DFT results

DFT (PBEsol) run on tetragonal Fe9PtNi2 (P4/mmm, No. 123), under 15 GPa finished: V/N = 11 Å³/atom
WC run on trigonal LiAlS2 (lithium aluminum disulfide) (P3m1, No. 156) finished: V/N = 20 Å³/atom
DFT (PBEsol) run on tetragonal Ti3Si (P42/n, No. 86) finished: V/N = 16 Å³/atom
DFT (PBEsol) run on monoclinic Mo2Re2ZnAl (Cm, No. 8), (100) biaxial strain, ε = +1.2% finished: V/N = 15 Å³/atom
GFN1-xTB (tight binding) run on rhombohedral ordered Sn0.25Si0.75 (R3m, No. 160) finished: V/N = 24 Å³/atom
DFT (PBEsol) run on orthorhombic WSnS2Te2 (Imm2, No. 44), (100) biaxial strain, ε = -1% finished: V/N = 27 Å³/atom
DFT (PBE) run on tetragonal MgRuSn4 (I4/mcm, No. 140), (001) biaxial strain, ε = +1.2% finished: V/N = 23 Å³/atom [expt.: unstrained MgRuSn4 (I4/mcm): volume 21.21 Å³/atom (diffraction)]
PET-MAD-S 1.6 (machine-learned potential) run on orthorhombic PbCdTe2 (Pmn21, No. 31) finished: V/N = 33 Å³/atom
DFT (PBE) run on loellingite iron diarsenide finished: V/N = 15 Å³/atom [expt.: volume 15.23 Å³/atom (diffraction)]
DFT (PBE) run on tetragonal ordered Cd0.5Zn0.5S (P-4m2, No. 115), under 4.5 GPa finished: V/N = 22 Å³/atom
DFT (PBEsol) run on hexagonal ZrCo3B2 (P6/mmm, No. 191) finished: V/N = 10 Å³/atom [expt.: volume 10.39 Å³/atom (diffraction)]
DFT (PBEsol) run on orthorhombic BaSrRu2O6 (Amm2, No. 38) finished: V/N = 12 Å³/atom
r2SCAN meta-GGA run on cubic AlInGa6Sb8 (F-43m, No. 216), under 1.5 GPa finished: V/N = 29 Å³/atom
PBE+D3(BJ) run on trigonal Ti2Pt3Se10 (P-3m1, No. 164), (0001) biaxial strain, ε = -2.4% finished: V/N = 20 Å³/atom
PET-MAD-S 1.6 (machine-learned potential) run on w-boron nitride, (0001) biaxial strain, ε = +3% finished: V/N = 6 Å³/atom [expt.: unstrained BN (F-43m): volume 5.91 Å³/atom (diffraction)]
PBEsol+D3 run on 2H-aluminum monophosphide finished: V/N = 20 Å³/atom
DFT-LDA run on hexagonal Sc2CuS3Se (P-6m2, No. 187), ε_[11-20] = +0.75%, uniaxial finished: V/N = 20 Å³/atom
DFT-LDA run on orthorhombic ordered Sn0.5Ge0.1Si0.4 (Imm2, No. 44), (001) biaxial strain, ε = -2% finished: V/N = 26 Å³/atom
DFT (PBE) run on hexagonal CoAg3 (P-6m2, No. 187), (0001) biaxial strain, ε = -2% finished: V/N = 16 Å³/atom
r2SCAN meta-GGA run on monoclinic ScAl3O6 (Cm, No. 8), (100) biaxial strain, ε = +3.6% finished: V/N = 11 Å³/atom
DFT (PBE) run on Lu2Zr2O7 pyrochlore finished: V/N = 13 Å³/atom
DFT (PBEsol) run on rhombohedral BeCdSeTe (R3m, No. 160) finished: V/N = 20 Å³/atom
r2SCAN meta-GGA run on monoclinic Ge2Bi2Te5 (Cm, No. 8), ε_[100] = +0.75%, uniaxial finished: V/N = 34 Å³/atom
MACE-MPA-0 (machine-learned potential) run on monoclinic NaSc2AuO4 (C2/m, No. 12), ε_[100] = -0.8%, uniaxial finished: V/N = 14 Å³/atom
AM05 run on calcite-type ScBO3 (R-3c) finished: V/N = 10 Å³/atom [expt.: volume 9.93 Å³/atom (diffraction)]
rigid-ion Morse (force field) run on tetragonal ordered Mg0.5Zn0.5O (P-4m2, No. 115), (100) biaxial strain, ε = +1.2% finished: V/N = 12 Å³/atom
PBE+D3(BJ) run on HfPtS4 (P2/m), -1.5% uniaxial strain along [100] finished: V/N = 20 Å³/atom
PET-OMat-S+D3(BJ) (machine-learned potential) run on TaNb2VO10 (Pm), +2.4% uniaxial strain along [010] finished: V/N = 14 Å³/atom
DFT (PBEsol) run on ScBN2 (P4/mmm) finished: V/N = 9 Å³/atom
rigid-ion Morse (force field) run on tetragonal Sr2ZrSnO6 (I4/m, No. 87) finished: V/N = 14 Å³/atom
r2SCAN meta-GGA run on monoclinic Ta3WC4 (C2/m, No. 12) finished: V/N = 11 Å³/atom
r2SCAN meta-GGA run on monoclinic Ta2NbVO10 (Pm, No. 6), (001) biaxial strain, ε = -0.8% finished: V/N = 13 Å³/atom